In experiments on unstrained C14H4S12 (P21), the volume is 16.21 Å³/atom (210 K, diffraction). PET-MAD-S 1.6+D3(BJ) (machine-learned potential) predicts that C14H4S12 [P21] (-0.8% uniaxial strain along [100]) has an atomic volume of 16 Å³/atom.

PET-OMat-S (machine-learned potential) gives Sc5GaTe4 [I4/m] (at 2 GPa) an atomic volume of 24 Å³/atom.

TM gives cubic TiMg₆O₈ [No. 225] an atomic volume of 10 Å³/atom.

rVV10 predicts that TaNb2Se6H3 [Cc] has an atomic volume of 17 Å³/atom.

r²SCAN+D4 gives monoclinic C₄H₁₂Br₄CuN₂ [No. 15] an atomic volume of 12 Å³/atom.

DFT-r2SCAN predicts that Ge3SnSe2Te2 [P4mm] (+0.8% uniaxial strain along [110]) has an atomic volume of 27 Å³/atom.

DFT (LDA) predicts that 1T-niobium disulphide has an atomic volume of 18 Å³/atom.

r²SCAN+rVV10 predicts that Sn2S3Te [P3m1] has an atomic volume of 25 Å³/atom.

In experiments on MgMoO4 (C2/m), the volume is 13.23 Å³/atom (293 K, diffraction). PET-MAD-S 1.6 (machine-learned potential) gives MgMoO4 [I41/a] an atomic volume of 11 Å³/atom.

PET-OMat-S (machine-learned potential) predicts that monoclinic Hg₂Ge₂PAs₃ [No. 5] (+0.5% isotropic strain within the (001) plane) has an atomic volume of 26 Å³/atom.

Measurements on In2Au (Fm-3m) find a volume of 22.91 Å³/atom (diffraction). MACE-MPA-0 (machine-learned potential) gives tetragonal In₂Au [No. 140] an atomic volume of 23 Å³/atom.

HISS predicts that NiPd2CuSn4 [C2/m] has an atomic volume of 19 Å³/atom.

DFT-r2SCAN predicts that La3FeO6 [Cmc21] has an atomic volume of 16 Å³/atom.

In the lab, CO2 (Pa-3) at ambient pressure shows a volume of 14.82 Å³/atom (150 K, diffraction). r²SCAN+D3(BJ) predicts that carbon dioxide-III (pressure: 4 GPa) has an atomic volume of 11 Å³/atom.

GFN1-xTB (tight binding) gives trigonal ordered Si₀.₂₅Ge₀.₇₅ [No. 156] (-1.5% isotropic strain within the (0001) plane) an atomic volume of 23 Å³/atom.

PET-OMat-S (machine-learned potential) gives Mg2Zn2Se3Te [P3m1] an atomic volume of 27 Å³/atom.

SevenNet-l3i5 (machine-learned potential) predicts that trigonal In₃Au₄Sb₃ [No. 156] (+2% isotropic strain within the (0001) plane) has an atomic volume of 25 Å³/atom.

Experimentally, MnTe (P63/mmc) has a volume of 26.62 Å³/atom (diffraction). optB86b-vdW gives tetragonal MnTe (manganese(II) telluride) [No. 119] an atomic volume of 30 Å³/atom.

DFT-HSE06 gives monoclinic Al₂ZnMg₂ [No. 10] an atomic volume of 19 Å³/atom.

r²SCAN+D3(BJ) predicts that Mg2ScAs2 [P-3m1] (-1% biaxial strain in the (10-10) plane) has an atomic volume of 20 Å³/atom.

rev-vdW-DF2 predicts that rhombohedral SeS₂ (selenium disulfide) [No. 166] has an atomic volume of 21 Å³/atom.

PET-OMat-S (machine-learned potential) predicts that trigonal AcLi₂NaP₂ [No. 164] (ε_[0001] = -1.6%, uniaxial) has an atomic volume of 20 Å³/atom.

PBE+U gives orthorhombic AuGd₂As₃ [No. 62] an atomic volume of 23 Å³/atom.

Experiment gives unstrained Ti3Cu (P4/mmm) a volume of 15.53 Å³/atom (diffraction). SevenNet-0 (machine-learned potential) gives Ti3Cu [Pm-3m] (-1% biaxial strain in the (110) plane) an atomic volume of 16 Å³/atom.

PET-OMat-S+D3(BJ) (machine-learned potential) predicts that Mg5Mn2Se3Te4 [R3m] has an atomic volume of 29 Å³/atom.

rVV10 predicts that GaSF [P3m1] (at 0.5 GPa) has an atomic volume of 19 Å³/atom.

DFT-PBEsol predicts that tetragonal Pt₄VGe₃ [No. 139] has an atomic volume of 15 Å³/atom.

r²SCAN+D3(BJ) predicts that triclinic C₇H₉NO₂Se [No. 1] (remark: doubtful: the cell isn't fully relaxed) has an atomic volume of 10 Å³/atom.

When Al2FeZr6 (P-62m) is measured, the volume is 20.29 Å³/atom (diffraction). SOGGA predicts that hexagonal Al₂FeZr₆ [No. 189] has an atomic volume of 19 Å³/atom.

DFT (LDA) predicts that tetragonal SnAuCu [No. 139] has an atomic volume of 17 Å³/atom.

rev-vdW-DF2 predicts that monoclinic InSb₂Se₄ [No. 8] (Cm-ordered) has an atomic volume of 27 Å³/atom.

r²SCAN+D3(BJ)-ATM predicts that HfZrB4 [P6/mmm] has an atomic volume of 10 Å³/atom.